monoclinic NiCr2P2O10 (space group P21/c, no. 14) was studied in PBE+U, where its max. atomic spin moment ms equals 2.340 μB.
tetragonal manganese dioxide (space group P42nm, no. 102) (-0.5% uniaxial deformation along [110]) was studied in PBE0, where its max. atomic spin moment ms equals 2.533 μB. Experiment gives unstrained MnO2 (rutile, P42/mnm) an ordered moment of 2.34 μB (for Mn, neutron scattering).